Simulation summary

Task: estimate the HSE12 result for tetragonal Pd-In compound PdIn2 [I4/mcm, no. 140].
Answer: volume per atom 20.6 Å^3/atom

Q: What does MACE-MPA-0 (machine-learned potential) give for trigonal Nb4Ta2C3N3 [P3m1, no. 156]?
A: The volume per atom is 11.1 Å^3/atom.

Task: estimate the AM05 result for rhombohedral MnTiF6 (manganese titanium fluoride) [R-3, no. 148].
Answer: volume per atom 14.6 Å^3/atom

Task: estimate the MS-B86bl result for orthorhombic Cu-In compound Cu2In [Cmcm, no. 63].
Answer: volume per atom 14.9 Å^3/atom

Measurements on unstrained RbYS2 (R-3m) find a volume of 26.95 Å³/atom (302 K, diffraction).
Task: estimate the r2SCAN-L result for hexagonal RbYS2 (rubidium yttrium sulfide) [P63/mmc, no. 194] (biaxial ε_∥ = +1.5%, (10-10) plane).
Answer: volume per atom 27.5 Å^3/atom

Q: What does HSE give for trigonal RhBaSbO6 [P312, no. 149]?
A: The volume per atom is 15.3 Å^3/atom.

Q: What does r²SCAN give for monoclinic Ti-Mg compound Ti2Mg [C2/m, no. 12]?
A: The volume per atom is 18.8 Å^3/atom.

Task: estimate the SevenNet-0 (machine-learned potential) result for cubic Ta-Pt-Al compound TaPtAl [F-43m, no. 216] (-2.4% uniaxial deformation along [110]).
Answer: volume per atom 18.6 Å^3/atom

Experiment gives unstrained ScCo3B2 (P6/mmm) a volume of 10.23 Å³/atom (diffraction).
Q: What does r²SCAN give for hexagonal ScCo3B2 (scandium cobalt boride) [P6/mmm, no. 191] (+3% uniaxial deformation along [11-20])?
A: The volume per atom is 10.2 Å^3/atom.

Task: estimate the GGA-PBEsol result for orthorhombic Y2GeSi2 [Immm, no. 71].
Answer: volume per atom 20.0 Å^3/atom

Task: estimate the r²SCAN result for cubic Pt-In-Sn compound Pt4InSn7 [P-43m, no. 215].
Answer: volume per atom 22.5 Å^3/atom

Task: estimate the N12 result for orthorhombic Pb2Pt2Al4CaSr [Amm2, no. 38].
Answer: volume per atom 21.9 Å^3/atom

In the lab, CdCN2 (R-3m) shows a volume of 13.10 Å³/atom (diffraction).
Task: estimate the GGA-PBEsol result for monoclinic CdCN2 [C2/m, no. 12].
Answer: volume per atom 13.1 Å^3/atom

Q: What does optB88-vdW give for LuRuZn2 [I4/mmm]?
A: The volume per atom is 16.5 Å^3/atom.

Task: estimate the GGA-PBEsol result for cubic Ti-Ru-Rh-In compound TiRuRhIn [F-43m, no. 216].
Answer: volume per atom 15.1 Å^3/atom

Task: estimate the PET-MAD-S 1.6 (machine-learned potential) result for trigonal Al2GaAs2Sb [P3m1, no. 156].
Answer: volume per atom 25.0 Å^3/atom

Experimentally, unstrained Ti (P63/mmc) has a volume of 17.66 Å³/atom (diffraction).
Task: estimate the r²SCAN result for α-Ti (+0.5% uniaxial deformation along [11-20]).
Answer: volume per atom 17.3 Å^3/atom

Task: estimate the AM05 result for tetragonal SrLiNaSiO4 [I-4, no. 82] (biaxial ε_∥ = -1%, (001) plane).
Answer: volume per atom 12.0 Å^3/atom

In experiments on unstrained Pd (Fm-3m), the volume is 14.71 Å³/atom (diffraction).
Task: estimate the AM05 result for Pd [Fm-3m] (+3.6% uniaxial strain along [110]).
Answer: volume per atom 14.6 Å^3/atom

Task: estimate the GGA-PBEsol result for cubic Ir-Pb compound IrPb2 [Fm-3m, no. 225].
Answer: volume per atom 23.9 Å^3/atom

Q: What does r²SCAN give for Ca3ZnO4 [Cmmm] (-2.4% uniaxial strain along [001])?
A: The volume per atom is 12.6 Å^3/atom.

Task: estimate the optPBE-vdW result for AgCuGa2S2Te2 [C2].
Answer: volume per atom 25.3 Å^3/atom

Task: estimate the MACE-MPA-0 (machine-learned potential) result for cubic Ta-Ni-Co compound TaNiCo4 [F-43m, no. 216].
Answer: volume per atom 12.1 Å^3/atom

Q: What does GGA-PBEsol give for orthorhombic Sr-Mg-Bi compound SrMg2Bi2 [Fmmm, no. 69]?
A: The volume per atom is 30.2 Å^3/atom.

Task: estimate the SevenNet-0 (machine-learned potential) result for orthorhombic Nb-Cr compound Nb7Cr [Cmmm, no. 65].
Answer: volume per atom 17.6 Å^3/atom

Q: What does r2SCAN+D3(BJ) give for tetragonal Hf3Se2 (hafnium selenide) [I4/mmm, no. 139] (+1.5% uniaxial deformation along [110])?
A: The volume per atom is 21.2 Å^3/atom.

Q: What does r²SCAN give for trigonal LiTlZrF6 (lithium thallium zirconium fluoride) [P312, no. 149] (biaxial ε_∥ = +3%, (0001) plane)?
A: The volume per atom is 17.5 Å^3/atom.

Q: What does GGA-PBEsol give for TiTaV2Ge2 [P4mm]?
A: The volume per atom is 14.8 Å^3/atom.

Task: estimate the vdW-DF3-opt2 result for orthorhombic Y-Cu-Ag-Sn compound Y2CuAgSn [Amm2, no. 38] (6 GPa).
Answer: volume per atom 20.5 Å^3/atom

Task: estimate the PET-OMAD-S (machine-learned potential) result for cubic CuBC4N4 [P-43m, no. 215] (biaxial ε_∥ = +2.4%, (111) plane).
Answer: volume per atom 15.7 Å^3/atom

Q: What does GGA-PBEsol give for Mg2AgSb [Fm-3m]?
A: The volume per atom is 20.9 Å^3/atom.

Q: What does N12 give for tetragonal Ni6SnAs (nickel tin arsenide) [P4/mmm, no. 123]?
A: The volume per atom is 11.7 Å^3/atom.